DFT (PBEsol) gives Fe2TiO4 [Fd-3m] an elastic constant C44 of 53.17 GPa, a largest spin moment on one atom of 3.348 μB, a Poisson's ratio (Hill average) of 0.375, a longitudinal speed of sound in a polycrystal of 7.223 km/s, a transverse speed of sound in a polycrystal of 3.227 km/s and an elastic Debye temperature of 494.0 K. As measured, it has a longitudinal speed of sound of 5.68 km/s (spinel, polycrystal) and a transverse speed of sound of 2.33 km/s (spinel, polycrystal). As measured, Fe2TiO4 (phase not stated) has an ordered moment of 4.2 μB (for Fe, 4.2 K). DFT (PBEsol) gives ZrGeO4 [No. 125] a formation energy of -2.66 eV/atom. DFT (PBEsol) gives Nb6CN2 [No. 162] (ordering with P-31m symmetry, 67% of pairs unlike) a density of 8.252 g/cm³ and a mean distance to the nearest neighbour of 2.152 Å. DFT-LDA gives BaSeS [No. 9] (remark: doubtful) a hole mass (harmonic mean over directions) of 1.298 m_e. HSE06@PBE gives AlGa5P4As2 [No. 156] a computed band gap of 1.06 eV. DFT (PBEsol) predicts that triclinic V2NiO6 has a volume of 10.5 Å³/atom. Experiment gives V2NiO6 (P-1) a volume of 10.88 Å³/atom (diffraction). DFT (PBEsol) predicts that ordered In0.5Ga0.5P0.5As0.5 [No. 156] (+1% (11-20) biaxial strain) has a volume of 24.3 Å³/atom. PET-OMat-S (machine-learned potential) gives Ga2Cr3W3 [No. 25] a lowest optical phonon at the zone centre (negative if imaginary) of 97.25 cm⁻¹. DFT-LDA predicts that L12 Al3Sc [No. 221] has a density of states within about 0.2 eV of the Fermi level of 0.300 states/eV per atom, a shear modulus (Hill average) of 77.68 GPa, a Young's modulus (Hill average) of 182.4 GPa, an elastic constant C11 of 193.1 GPa, an elastic constant C12 of 43.45 GPa and an elastic constant C44 of 79.63 GPa. In experiments on it, the shear modulus is 68 GPa (L1_2, 298 K) and the Young's modulus is 166 GPa (L1_2, 298 K). DFT (PBE) predicts that AlRuBi2O6 [No. 225] (4 GPa) has a density of states within about 0.2 eV of the Fermi level of 0.433 states/eV per atom and a spin polarisation near the Fermi level of -16.45 %. DFT (PBE) gives LaYAl2O6 [P4/mmm] a volume of 10.7 Å³/atom. r2SCAN meta-GGA gives wurtzite GaP [P63mc] (remark: without LO-TO splitting) a highest zone-center phonon of 375 cm-1. In the lab, GaP (F-43m) shows a highest zone-centre phonon of 364.8 cm⁻¹ (far-infrared ellipsometry).